LDA predicts that cubic PbHg3S4 (space group P-43m) has a softest optical mode frequency at q = 0 (negative if unstable) of 17.94 cm-1.

rVV10 predicts that trigonal Ta2Sn2S7Se (space group P3m1) has a K_0 of 41 GPa.

LDA predicts that rocksalt vanadium nitride (under 8 GPa pressure) has a volume per atom of 8.1 Å3/atom. In the lab, VN (Fm-3m) at ambient pressure shows a volume of 8.82 Å³/atom (293 K, diffraction).

r2SCAN predicts that tetragonal Mn6GaGe (space group P4/mmm) (remark: not the ground state; doubtful: it relaxed to a cell whose proportions differ from the given one's by over 8%) has a volume per atom of 13.8 Å3/atom.

vdW-DF-cx predicts that H4FeO2Cl2 (space group C2/m) (remark: doubtful) has a calculated E_gap of 0.00 eV.

MS1 predicts that rhombohedral In4Ga3P3As4 (space group R3m) has a calculated minimum direct energy gap of 0.211 eV.

r2SCAN predicts that triclinic C12H16NiO2S8 (space group P-1) (under 4 GPa pressure) has a hole effective mass m_h* harmonically averaged over directions of 1.193 m_e.

PBEsol predicts that Ba2RuFeO6 (space group Fm-3m) (+1.5% uniaxial strain along [111]) has a calculated E_gap of 0.00 eV.

r2SCAN predicts that Fr2PdF6 (space group Fm-3m) has a CBM effective mass of 3.73 m_e.

SevenNet-0+D3(BJ) (machine-learned potential) gives triclinic In4TeSeS2 (space group P1) a ΔH_f of -0.48 eV atom⁻¹.

AM05 gives rhombohedral PbHfS3 (space group R-3c) a calculated minimum direct energy gap of 1.415 eV.

PBEsol gives triclinic Zn2Sn2HgTe5 (space group P1) a volume per atom of 29.9 Å3/atom.

PBEsol predicts that cubic Ir7In (space group Fm-3m) (remark: doubtful) has a mean density of states in a window of roughly ±0.2 eV centred on E_F of 0.757 states/eV per atom.

PBEsol predicts that cubic manganese(III) oxide has a total magnetic moment per atom of 1.60 μ_B/atom.

PBEsol gives tetrataenite (FeNi) ([001] axis strained uniaxially by +2.4%) a volume per atom of 10.8 Å3/atom. In the lab, unstrained FeNi (P4/mmm) shows a volume of 11.49 Å³/atom (diffraction).

BEEF-vdW gives cubic Yb3PbC (space group Pm-3m) a reflectance (589 nm) of 34.62 %, an index of refraction at 589 nm of 1.934, an extinction coefficient k at 589 nm of 1.795, an index of refraction at 193 nm of 0.696 and an extinction coefficient k at 193 nm of 1.390.

MN12-SX gives orthorhombic ScBiO4 (space group Cmmm) a calculated minimum direct energy gap of 2.170 eV and a median optical transition energy E_med of 8.552 eV.

HSE06+D3 predicts that C10H22 (space group P-1) (at 2 GPa) has a longest H–neighbour distance in the first coordination sphere of 1.095 angstrom and a dilatation ΔV/V of -12.06 %.

LDA (VWN) predicts that tetragonal V2CrMo (space group P4/mmm) has a mean density of states in a window of roughly ±0.2 eV centred on E_F of 0.834 states/eV per atom and an average v_F of 5.191 10⁵ m/s.

r2SCAN gives orthorhombic GaB2As2Sb (space group Imm2) ((100) in-plane biaxial strain of +0.5%) a mean density of states in a window of roughly ±0.2 eV centred on E_F of 0.086 states/eV per atom, a strain energy E_s of 0.641 meV atom⁻¹ and a mean in-plane stress σ_∥ (positive = tensile) of 1.081 GPa.

PBEsol+DMFT gives cubic MgFeIr2 (space group Fm-3m) a largest lasting magnetic moment of any d shell in the paramagnetic regime of 2.799 μ_B and a maximum instantaneous local moment of a d shell of 2.975 μ_B.

HSE06 predicts that orthorhombic Cs3SbO4 (space group Imm2) has a volume per atom of 27.3 Å3/atom.

PBEsol+D3(BJ) predicts that trigonal sulfur (space group P3_221) has a hole effective mass m_h* harmonically averaged over directions of 1.721 m_e.

PBEsol+SOC predicts that trigonal InAl5SbAs5 (space group P3m1) has a calculated E_gap of 0.31 eV.